DFT results

AgIn5Se8 [P-42m, no. 111] by Boltzmann equation in the hybrid HSE06 → relative coherence contribution to the lattice thermal conductivity at 300 K (BTE, HSE06) 4.01 %, κ_L anisotropy (max/min) at 300 K from the HSE06 phonon BTE 2.17, HSE06 lattice thermal conductivity along the least conductive direction at 300 K 1.42 W m-1 K-1, average phonon linewidth-to-frequency ratio at 300 K from the Boltzmann transport equation with HSE06 1.95 %, mean phonon thermal conductivity at 300 K from Boltzmann transport with the HSE06 hybrid functional 2.53 W m-1 K-1
ZrTaC2 [R-3m, no. 166] by DFT (PBEsol) → formation enthalpy -0.85 eV per atom
PbBi2Se4 [R-3m, no. 166], wavelength: 1000, thickness: 2500, diameter: 30, bias: 5, gap: HSE06, bands: semilocal by AMSET (on r2SCAN's bands) → electron drift mobility in the photodiode 491.9 cm²/Vs, hole drift mobility in the photodiode 134.1 cm²/Vs
Ti4AlN2 [Cmcm, no. 63] by DFT (r2SCAN) → compression modulus 185 GPa
Li2PbGeO4 [I-42m, no. 121] by hybrid DFT (HSE06) → theoretical band gap 3.97 eV
Ag2ZnSiS4 [I-42m] by DFT (r2SCAN) → total magnetic moment per atom 0.00 Bohr magnetons per atom
Mg2CdZnSe4 [I-42m, no. 121] by r2SCAN+rVV10 → G 19 GPa, Young's modulus (Y) 50 GPa
Sr4Nb3O10 [I4/mmm, no. 139] by r2SCAN+rVV10, for the best-conducting or the mean polarisation → lowest plasmon energy for the most conductive or the average polarisation 2.05 eV
Ba3In2P4 [C2/c, no. 15] by DFT (r2SCAN) → compression modulus 44 GPa
Fe6Ga2C [P4/mmm, no. 123] by DFT (r2SCAN) → total magnetic moment per atom 0.61 Bohr magnetons per atom
(131) Pr2Rh2Cu surface [Cmce, no. 64] by DFT (PBEsol) → workfunction 3.33 eV
Ti2CuSi4 [Cmcm, no. 63] by DFT (r2SCAN) → minimum over directions of the r2SCAN phonon-limited resistivity ρ at 300 K 21.59 uOhm cm
LiHfAu4 [C2/m] by isotropic Eliashberg theory in r2SCAN → isotropic Eliashberg T_c 0.0 K
Zr2NbC2 [C2/m, no. 12] by DFT (r2SCAN) → clean-limit λ_L (r2SCAN, SOC-corrected where applicable) 71 nm, ξ_clean (r²SCAN, incl. spin-orbit coupling correction, if any) 554 nm, λ⟨ω²⟩ (r2SCAN, with any SOC correction) 593 meV², logarithmic average phonon frequency ω_log in r2SCAN, including any spin-orbit correction 26.2 meV
Co9Ge4B2 [I-42m, no. 121] by DFT (r2SCAN) → total magnetic moment per atom 0.46 Bohr magnetons per atom
Mn2Ni5Ge [Pbam, no. 55] by DFT (r2SCAN) → compression modulus 178 GPa
Y4BSe3 [Cmmm, no. 65] by DFT (r2SCAN) → G 55 GPa, Young's modulus (Y) 133 GPa
Zn3BeS4 [I-42m, no. 121] by Boltzmann equation in the hybrid HSE06 → relative coherence contribution to the lattice thermal conductivity at 300 K (BTE, HSE06) 0.50 %, κ_L anisotropy (max/min) at 300 K from the HSE06 phonon BTE 1.08, smallest eigenvalue of κ_lat (HSE06, phonon BTE, T = 300 K) 18.35 W m-1 K-1, average phonon linewidth-to-frequency ratio at 300 K from the Boltzmann transport equation with HSE06 0.75 %, orientation-averaged phonon thermal conductivity at 300 K calculated with the HSE06 hybrid functional 18.81 W m-1 K-1
Tl6Si2O7 [P-3, no. 147] by DFT (r2SCAN) → compression modulus 21 GPa
Lu3CuO6 [P-1, no. 2] by the Bethe-Salpeter equation for an X-ray absorption spectrum (on r2SCAN's bands) (remark: at one of O's 3 sites) → BSE-calculated cross-section σ at the first peak of the oxygen K-edge NEXAFS spectrum 1.54 Mb
Mo4FeB3 [I4/mcm, no. 140] by DFT (r2SCAN) → average volume per atom 11.1 A^3/atom
Sr2MgMoO6 [I4/m] by r2SCAN+U → ρ 5.28 g cm⁻³, energy above the convex hull of competing phases -35 meV atom⁻¹
SiSe [Cmc21, no. 36] by vdW-DF-cx → total magnetic moment per atom 0.00 Bohr magnetons per atom
Ba4Ta25O40 [P2/m], (100) surface by DFT (r2SCAN) → workfunction 2.89 eV
GeSeS [P21/c] by r2SCAN+D4 → formation enthalpy -0.34 eV per atom
La6Pd2Ag [P-31m, no. 162] by DFT (r2SCAN) → theoretical band gap 0.00 eV
clinopyroxene ZnSiO3 [C2/c] by DFT (r2SCAN) → G 52 GPa, Young's modulus (Y) 130 GPa
Nb2S [C2/m, no. 12] by DFT (r2SCAN) → hyperbolic bandwidth 0.00 eV, chroma √(a*² + b*²) 3, color coordinate L* 78.1, red–green coordinate a* 0.00, b* (yellowness/blueness) 3, plasma energy (minimum over polarisation directions) 2.45 eV
Sc2CoGe2 [P4/mbm, no. 127] by r2SCAN, with independent particles → extinction coefficient k of the film at 365 nm 2.27, refractive index n of the film at 365 nm 2.73
Sr2Ti3O8 [Cmm2, no. 35] by hybrid DFT (HSE06) → average volume per atom 11.8 A^3/atom
zinc-blende ZnO by Boltzmann equation in r2SCAN → ratio of coherence conductivity κ_c to total lattice thermal conductivity κ_L at 300 K (BTE with the r2SCAN functional) 0.50 %, ratio of κ_L in the most conductive direction to that in the least conductive at 300 K (Boltzmann transport, r²SCAN) 1.00, lattice contribution to the thermal conductivity along the least conducting axis at 300 K, calculated by solving the BTE with the r²SCAN functional 52.96 W m-1 K-1, average phonon broadening relative to mode frequency at 300 K from the BTE with the r2SCAN functional 0.72 %, avg. lattice thermal conductivity (LTC) at 300 K with the r2SCAN meta-GGA 53.0 W m-1 K-1; vs experimental value: ZnO (wurtzite, P63mc): thermal conductivity 60 W/(m K) (300 K)
D023 HfAl3 by rev-vdW-DF2 → formation enthalpy -0.41 eV per atom; vs experimental value: formation enthalpy -148 kJ/mol (powder, 300 K, high-temperature direct drop calorimetry)